Calculated properties

compound	space group	theory	remark	result	measured
Fe₃O₄	C2/m, no. 12	r2SCAN+U	-	maximum local magnetic moment 3.92 Bohr magnetons; saturation magnetic polarisation J_s 0.61 T; energy of the lowest non-ferromagnetic order relative to the ferromagnetic state -183 meV per magnetic atom	Fe3O4 (Fd-3m): ordered moment 4 μB (powder, for Fe, 298 K, A (tetrahedral) site, room temperature uncertain), saturation magnetisation 0.603 T (bulk value)
EuHg3	P63/mmc	r²SCAN	-	maximum local magnetic moment 6.90 Bohr magnetons; saturation magnetic polarisation J_s 0.79 T; magnitude of the spin polarisation P at the Fermi energy 30 %; energy of the lowest non-ferromagnetic order relative to the ferromagnetic state 0.0 meV per magnetic atom	-
Ca2Eu2Bi2O	I4/mmm	r2SCAN+rVV10	the magnetic order is undecided	maximum local magnetic moment 6.81 Bohr magnetons; saturation magnetic polarisation J_s 0.85 T; magnitude of the spin polarisation P at the Fermi energy 99 %; energy of the lowest non-ferromagnetic order relative to the ferromagnetic state 1 meV per magnetic atom	-
MnZr₂H₆	I4/mmm, no. 139	r²SCAN	-	maximum local magnetic moment 3.35 Bohr magnetons; saturation magnetic polarisation J_s 0.00 T; magnitude of the spin polarisation P at the Fermi energy 0.0 %; energy of the lowest non-ferromagnetic order relative to the ferromagnetic state -36.7 meV per magnetic atom	-
Zr2Mn3Ni	R-3m	r²SCAN	-	maximum local magnetic moment 3.22 Bohr magnetons; saturation magnetic polarisation J_s 0.90 T; magnitude of the spin polarisation P at the Fermi energy 14 %; energy of the lowest non-ferromagnetic order relative to the ferromagnetic state 24 meV per magnetic atom	-
Cr₂CuSe₃Br	Ima2, no. 46	r²SCAN	-	maximum local magnetic moment 2.98 Bohr magnetons; saturation magnetic polarisation J_s 0.48 T; energy of the lowest non-ferromagnetic order relative to the ferromagnetic state 12 meV per magnetic atom	Cr2CuSe3Br (spinel, Fd-3m): saturation moment per atom 0.75 μB
NaBaOs2O6	P4/mmm	r²SCAN	-	maximum local magnetic moment 0.79 Bohr magnetons; saturation magnetic polarisation J_s 0.00 T; magnitude of the spin polarisation P at the Fermi energy 0.0 %; energy of the lowest non-ferromagnetic order relative to the ferromagnetic state -44 meV per magnetic atom	-
TcCuOCl₃	Pmmn, no. 59	r2SCAN+rVV10	the magnetic order is undecided	maximum local magnetic moment 0.11 Bohr magnetons; saturation magnetic polarisation J_s 0.00 T; magnitude of the spin polarisation P at the Fermi energy 0.0 %; energy of the lowest non-ferromagnetic order relative to the ferromagnetic state 0.0 meV per magnetic atom	-
MoK₂F₅	P4/mmm, no. 123	r2SCAN+U	-	maximum local magnetic moment 1.69 Bohr magnetons; saturation magnetic polarisation J_s 0.00 T; energy of the lowest non-ferromagnetic order relative to the ferromagnetic state -31 meV per magnetic atom	-
PtFe₃Sr₄O₁₂	Im3̄m, no. 229	PBE	-	maximum local magnetic moment 2.86 Bohr magnetons; saturation magnetic polarisation J_s 0.59 T; magnitude of the spin polarisation P at the Fermi energy 95 %; energy of the lowest non-ferromagnetic order relative to the ferromagnetic state 60 meV per magnetic atom	-
WFe₂N₃	P6̄m2, no. 187	r²SCAN	-	maximum local magnetic moment 3.21 Bohr magnetons; saturation magnetic polarisation J_s 0.00 T; magnitude of the spin polarisation P at the Fermi energy 0.0 %; energy of the lowest non-ferromagnetic order relative to the ferromagnetic state -173.8 meV per magnetic atom	-
Mn₅O₈	C2/m, no. 12	r2SCAN+U	-	maximum local magnetic moment 4.27 Bohr magnetons; saturation magnetic polarisation J_s 0.66 T; energy of the lowest non-ferromagnetic order relative to the ferromagnetic state -21 meV per magnetic atom	ordered moment 3.8 μB (for Mn, 9 K, neutron powder diffraction)
LuU2SbO4	P4/mmm	r²SCAN	-	maximum local magnetic moment 1.52 Bohr magnetons; saturation magnetic polarisation J_s 0.00 T; energy of the lowest non-ferromagnetic order relative to the ferromagnetic state -8 meV per magnetic atom	-
LaMn4Sn2	P4/nmm	r²SCAN	-	maximum local magnetic moment 4.00 Bohr magnetons; saturation magnetic polarisation J_s 0.30 T; magnitude of the spin polarisation P at the Fermi energy 2 %; energy of the lowest non-ferromagnetic order relative to the ferromagnetic state -144 meV per magnetic atom	-
PbPd₆Gd	Fm3̄m, no. 225	r²SCAN	the magnetic order is undecided	maximum local magnetic moment 7.03 Bohr magnetons; saturation magnetic polarisation J_s 0.62 T; magnitude of the spin polarisation P at the Fermi energy 4 %; energy of the lowest non-ferromagnetic order relative to the ferromagnetic state 2 meV per magnetic atom	-
RhPt₂ZnO₆	Cmmm, no. 65	r²SCAN	the magnetic order is undecided	maximum local magnetic moment 0.23 Bohr magnetons; saturation magnetic polarisation J_s 0.04 T; magnitude of the spin polarisation P at the Fermi energy 88 %; energy of the lowest non-ferromagnetic order relative to the ferromagnetic state 1 meV per magnetic atom	-